sulvanite VCu3S4 (P-43m, no. 215) was studied in HSEsol, where its calculated electronic band gap equals 2.04 eV. Experimentally, it has an optical gap of 1.3 eV (at an unstated temperature, by infrared absorption). Pb2O3 (P21/c) was studied in B3LYP, where its calculated electronic band gap equals 2.33 eV.